Computed values

Tl2Te in C2/c by RPBE (remark: it relaxed far from the starting structure) -> cell length a 16.923 Å, unit cell dimension b 9.483 Å, c 34.314 Å, unit cell parameter beta 95.03 deg
CrBr3 in R-3 by revPBE+D3 (remark: D3 may have made this false) -> spin magnetic moment μ<sub>S</sub> on the chromium atom 2.79 Bohr magnetons; vs observed: ordered moment = 2.83 μB (rhombohedral BiI3 type, for Cr, polarized neutron diffraction)
Ba<sub>2</sub>B<sub>6</sub>O<sub>9</sub>(OH)<sub>4</sub> in P2<sub>1</sub> by RPBE -> cell length a 7.127 Å, unit cell dimension b 8.896 Å, c 8.772 Å, unit cell parameter beta 101.41 deg
FeB-type YPt in Pnma by r²SCAN, corrected for spin-orbit coupling -> E<sub>f</sub> -1.3 eV/atom; vs observed: formation enthalpy = -208 kJ/mol (powder, direct synthesis calorimetry at 1473 K)
Be3Mn4Si3O12S in P-43n by MS2 -> mean atomic volume 12 Å³/atom; vs observed: volume = 12.14 Å³/atom (diffraction)
alpha-LiZnPO<sub>4</sub> by DFT-PBE -> optical permittivity ε<sub>opt</sub> 2.67
B6O in R-3m by r²SCAN+rVV10 -> cell length a 5.368 Å, c 12.263 Å; vs observed: a = 5.367, c = 12.325 Å
rocksalt LaSe in Fm-3m by HSE06+D3 -> mean atomic volume 27 Å³/atom; vs observed: volume = 27.82 Å³/atom (diffraction)